DFT results

## TaNiTe2 (space group Pmna)
r2SCAN+rVV10 results
V/N: 22.6 Å³ per atom

## orthorhombic YInN2 (space group No. 33), (210) surface plane
r2SCAN results
surface energy: 1.43 J/m^2

## tetragonal Ta3Si (space group No. 86)
r2SCAN results
bulk modulus B_0: 221 GPa

## B2 HfCo (space group Pm-3m), (210) surface
r2SCAN results
surface energy: 2.52 J/m^2

## rhombohedral bismuth telluride (space group No. 166)
HSE06 results
calculated bandgap energy: 1.06 eV
lab value: band gap 0.13 eV (rhombohedral tetradymite, earlier experiments)

## orthorhombic Y3ThSb4 (space group No. 65), (201) surface plane
r2SCAN+rVV10 results
vacuum work function: 3.65 eV

## As4Se4 (space group P21/c)
r2SCAN+D4 results
heat of formation: -0.11 eV per atom
lab value: formation enthalpy -0.2 eV/atom (monoclinic, 298.15 K)

## orthorhombic BaB2Se6 (space group No. 64)
r2SCAN+rVV10 results
modulus of elasticity in shear: 13 GPa
Young's modulus: 34 GPa

## monoclinic Zr8CN2 (space group No. 12)
r2SCAN results
D_calc: 6.45 g/cc
energy relative to competing phases: 80 meV atom⁻¹
E_coh per atom: 6.58 eV per atom
total DOS at the Fermi energy: 0.42 per eV per atom

## triclinic Ga15OsSe40 (space group No. 1)
r2SCAN+rVV10 results
modulus of elasticity in shear: 14 GPa
Young's modulus: 33 GPa

## PbW2O8 (space group P2/c)
HSE06 results
V/N: 13.0 Å³ per atom

## orthorhombic SrCu2GeSe4 (space group No. 40)
derived from a search for surface states (r2SCAN) results
remark: may differ on a face or cut of like energy
surface-to-bulk band gap ratio (semilocal DFT): 0.00 %